DFT results

With DFT (PBEsol), we obtain for Pt₂SOTe₂ (Cm, monoclinic) a density of states within about 0.4 eV of the Fermi energy of 0.289 states/eV per atom. Calculations on ordered Ti₀.₂₅Zr₀.₇₅N (Pmmm, orthorhombic) with r2SCAN meta-GGA yield a formation energy from the elements of -1.90 eV per atom. With DFT (PBEsol), we obtain for Zr₂VB₄ (Immm, orthorhombic) (remark: without LO-TO splitting) an ω_max(Γ) of 888 cm⁻¹. With PET-OMat-S (machine-learned potential), we obtain for ordered Si₀.₅Sn₀.₅ (P3m1, trigonal) a mean atomic volume of 28.0 Å3/atom. With HSE06 hybrid DFT, we obtain for K2CaCl4 (C2/m) (+1% biaxial strain in the (010) plane) a theoretical minimum direct band gap of 6.444 eV. Calculations on Mg₃N₂ (R3̄c, rhombohedral) (-1% uniaxial deformation along [0001]) with LDA (VWN) yield a theoretical minimum direct band gap of 1.381 eV. Measurements on unstrained Mg3N2 (Ia-3) find a band gap of 2.8 eV. With r2SCAN meta-GGA, we obtain for MnP-type IrSi (Pnma) (remark: doubtful: the average over energy may be far from the value at the Fermi level itself, and can even change the other way) a density of states within about 0.2 eV of the Fermi energy of 0.423 states/eV per atom. With DFT (PBEsol), we obtain for L12 CrPd3 (Pm-3m) (remark: not the ground state) a wavenumber of the lowest-lying optical phonon at the Brillouin zone centre (negative if imaginary) of 150.6 cm⁻¹. Calculations on AsTeS₂ (P1, triclinic) with r2SCAN+D3(BJ) yield a theoretical minimum direct band gap of 1.245 eV. Calculations on Cu₂HgSnSe₂Te₂ (Fmm2, orthorhombic) with r2SCAN meta-GGA yield a wavenumber of the lowest-lying optical phonon at the Brillouin zone centre (negative if imaginary) of 31.74 cm⁻¹. With AM05, we obtain for Ca₂TiO₄ (Pbam, orthorhombic) a mean atomic volume of 12.0 Å3/atom. Calculations on HfZrVN₃ (P3m1, trigonal) with HSEsol (remark: not the ground state; doubtful) yield a theoretical bandgap of 0.00 eV. With CAM-B3LYP, we obtain for orthorhombic SiS₂ (Ibam, orthorhombic) (remark: doubtful: it includes the strain energy of another functional's geometry) an energy per atom referenced to the I4̄2d structure of -33.37 meV per atom. With r2SCAN meta-GGA, we obtain for Rh₂CuAl₃ (P4/mmm, tetragonal) a resistivity ρ at 300 K of 6.4 μΩ·cm. With DFT (PBEsol), we obtain for ordered Ba₀.₇₅Ca₀.₂₅Se (Cmmm, orthorhombic) (remark: doubtful) an average electron effective mass of 0.40 m_0. Calculations on YGaO2Te (P4mm) with SevenNet-0 (machine-learned potential) (remark: without LO-TO splitting) yield an ω_max(Γ) of 439 cm⁻¹. Calculations on L12 VPt₃ (+1.5% uniaxial deformation along [001]) with MEAM (force field) yield a mean atomic volume of 14.5 Å3/atom. Experimentally, unstrained VPt3 (Pm-3m) has a volume of 14.59 Å³/atom (diffraction). Calculations on LiNa₂CuO₂ (I4/mmm, tetragonal) with DFT (PBEsol) yield a ΘD (elastic) of 438.7 K. With PET-OMat-S (machine-learned potential), we obtain for PdPt₂As₂ (R3̄m, rhombohedral) (remark: without LO-TO splitting) an ω_max(Γ) of 198 cm⁻¹. Calculations on Ni₄LiSb (C2/m, monoclinic) with SOGGA11 yield a formation energy from the elements of -0.28 eV per atom. Calculations on Ti₂NbZn (Cmmm, orthorhombic) with DFT (PBEsol) yield a theoretical bandgap of 0.00 eV. Calculations on Ta3RuV2N6 (P-6) with r2SCAN meta-GGA yield a crystallographic density Dx of 10.88 g/cm3, an average nearest-neighbor distance of 2.042 Å, a unit-cell parameter a of 5.110 Å, a lattice parameter c of 5.600 Å and an average distance from the Ru site to its 6 nearest neighbors of 2.145 Å. Calculations on Rh₂CdPb₃ (Fmmm, orthorhombic) with HSE06 hybrid DFT (remark: without LO-TO splitting) yield an ω_max(Γ) of 172 cm⁻¹. Calculations on Zn₄Sn₃GeN₈ (P1, triclinic) with PBEsol+D3 yield a mean atomic volume of 12.9 Å3/atom.